When Ta₄VMn₅ (P4/mmm) is calculated with PET-OMat-S (machine-learned potential), the E_f is -0.27 eV per atom.

We ran WC on LiAgCrO₄ (I-4) and found that its median optical excitation energy is 5.134 eV.

As measured, unstrained InSe (phase not stated) has a band gap of 1.2 eV. When indium monoselenide (C2/m) (+2% strain applied along the [100] axis) is calculated with HSE06+D3, the computed band-gap energy is 1.85 eV.

When double perovskite LiLa₂TaO₆ (sheared by +3.6% between the [100] and [010] axes) is calculated with hybrid DFT (HSE06), the computed direct gap E_g,dir is 5.659 eV, the total energy per atom referenced to zero strain is 2.412 meV atom⁻¹ and the tangential stress is 1.658 GPa.

When GeTe2 (phase not stated) is measured, the optical gap is 0.84 eV (film, annealed at 60 °C, partly crystallised, Tauc plot). When GeTe2 (I4/mcm) is calculated with WC, the computed band-gap energy is 0.00 eV.

When TiPdPb (F-43m) is calculated with EAM (force field) (remark: without LO-TO splitting), the highest optical phonon frequency at Γ is 163 cm-1.

When potassium hexafluoroosmate(V) (R-3) is calculated with DFT (r2SCAN), the net spin moment is 0.38 Bohr magnetons per atom.

We ran r²SCAN+rVV10 on Nb4Al (Fmmm) (+1.5% uniaxial strain along [001]) and found that its DOS near E_F (about ±0.2 eV) is 0.911 states/eV per atom.

We ran MACE-MPA-0 (machine-learned potential) on GaBiSe₂ (R-3m) (remark: without LO-TO splitting) and found that its highest optical phonon frequency at Γ is 136 cm-1.

When Sc₆As₄TeS (C2/m) is calculated with DFT (r2SCAN), the a-axis lattice constant is 6.735 Å, the b is 11.69 Å, the c-axis lattice parameter is 6.727 Å, the ρ is 4.843 g/cm3, the mean nearest-neighbor separation is 2.675 Å and the angle β between the conventional lattice vectors a and c is 109.3 degrees.

We ran DFT-LDA on Mg5ZnSe3Te3 (P3m1) (+1.5% biaxial strain in the (11-20) plane) and found that its directionally averaged hole effective mass (harmonic mean) is 0.331 mₑ.

We ran LAK on Sn5SiC4 (Cm) (at 16 GPa) and found that its DOS near E_F (about ±0.2 eV) is 0.288 states/eV per atom.

When LiNbPt₂ (P4/mmm) is calculated with SCAN+rVV10, the DOS near E_F (about ±0.2 eV) is 0.535 states/eV per atom.

We ran SevenNet-0 (machine-learned potential) on Ga₇NP₃As₃ (R3m) and found that its average volume per atom is 20.7 A^3/atom.

In the lab, XeF4 (solid, P21/c) shows a density of 4.04 g/cm³ (298 K). When xenon tetrafluoride (I4/m) is calculated with HSE06+D3, the a-axis lattice constant is 5.580 Å, the c-axis lattice parameter is 5.454 Å, the ρ is 4.054 g/cm3, the mean nearest-neighbor separation is 1.949 Å, the shortest F–X distance (X in the first shell) is 1.949 Å and the first-shell F bond distance (max.) is 1.949 Å.

When rubidium uranate (I4/mmm) is calculated with r²SCAN+D3(BJ), the static dielectric constant κ is 10.9.

We ran MACE-MPA-0 (machine-learned potential) on La₂Ni₄P₃ (I-4m2) and found that its bulk elastic modulus is 121 GPa.

Experimentally, Ag3PS4 (Pmn21) has a volume of 21.32 Å³/atom (diffraction). We ran DFT (r2SCAN) on silver thiophosphate (I-42m) and found that its average volume per atom is 21.6 A^3/atom.

We ran MACE-MPA-0 (machine-learned potential) on Co₃Si (P6₃/mmc) (+3% strain applied along the [1-100] axis) and found that its average volume per atom is 10.8 A^3/atom.

We ran r²SCAN+rVV10 on PbS3 (P21/m) and found that its average volume per atom is 25.5 A^3/atom.

We ran HSE06+D3(BJ) on C₂₂H₁₄N₂ (P2₁/c) (at a pressure of 3 GPa) and found that its lowest optical phonon frequency at Γ (imaginary shown as negative) is 53.87 cm-1.

When V₆CrGe (P-3) is calculated with DFT (r2SCAN), the ρ is 6.837 g/cm3, the mean nearest-neighbor separation is 2.404 Å, the a-axis lattice constant is 6.656 Å and the c-axis lattice parameter is 8.171 Å.

When Al2B5N4As3 (Imm2) is calculated with PET-OMAD-S (machine-learned potential) (remark: doubtful: it includes the strain energy of another functional's geometry), the E_f is -0.26 eV per atom.

When Zn₃Hg₂S₄Te (Imm2) (-0.8% (001) biaxial strain) is calculated with hybrid DFT (HSE06), the computed band-gap energy is 0.58 eV.